Compound, Space group, Method, Average volume per atom [A^3/atom], measured
AgCuO2, Pmmm, r2SCAN, 13, AgCuO2 (R-3m): volume 12.39 Å³/atom (diffraction)
YNbRu2, No. 225, r2SCAN, 17, -
Li3UV2S6, C2/m, r2SCAN, 18, -
FrInO, No. 64, r2SCAN+rVV10, 28, -
CeYb3S6, No. 11, r2SCAN+rVV10, 23, -
Tm3Mn3Ga2Si, No. 189, r2SCAN, 19, volume 19.05 Å³/atom (diffraction)
Ca2OClF, No. 12, r2SCAN, 19, -
Ag4AuF, No. 123, r2SCAN, 16, -
ZnBeTe2, No. 33, r2SCAN+rVV10, 25, -
TiCo4In, No. 216, r2SCAN, 13, -
RbSn(SO4)2, No. 147, r2SCAN, 15, -
SrHoSi4N7, No. 186, r2SCAN, 12, -
PdAg2Au8, No. 12, r2SCAN, 17, -
NH4MgPO4·6H2O, Pmn21, r2SCAN+rVV10, 8, volume 8.26 Å³/atom (diffraction)
Sr2Cu16Zn, No. 160, r2SCAN, 14, -
FrIn3Br8, No. 164, r2SCAN+rVV10, 48, -
NiMn2O4, No. 74, r2SCAN+U, 11, NiMn2O4 (Fd-3m): volume 10.77 Å³/atom (diffraction)
Ta3V8Pt, No. 160, r2SCAN, 15, -
Y4RuCu2Zn, R-3m, r2SCAN, 21, -
Ti3RhN, No. 63, r2SCAN, 13, -
C5H8N4O6, No. 2, r2SCAN+rVV10, 9, "volume 9.57 Å³/atom (150 K, diffraction)"
RbNaCoO3, No. 15, r2SCAN+U, 14, -
Y4Sc3Rh2, No. 12, r2SCAN, 26, -
RbLaCu2As2, No. 164, r2SCAN, 24, -